First-principles data

1. TaCu in No. 63: PBEsol electronic density of states near the Fermi level (within about 0.2 eV) 0.708 states/eV per atom
2. Ga<sub>2</sub>PAs in No. 156: GW (G0W0@PBE) calculated energy gap 1.19 eV [measured: Ga2PAs (alloy, F-43m): band gap 2.0 eV (300 K)]
3. WMoS4 in R3m, -1.5% uniaxial strain along [1-100]: GFN1-xTB (tight binding) (remark: doubtful: it relaxed to a cell whose proportions differ from the given one's by over 8%) average electron effective mass 0.89 m₀
4. Ga<sub>2</sub>FeMnF<sub>10</sub> in No. 12, +1.5% (001) biaxial strain: PBE maximum first-shell bond length around iron 1.917 angstrom, out-of-plane strain normal to (001) -1.849 %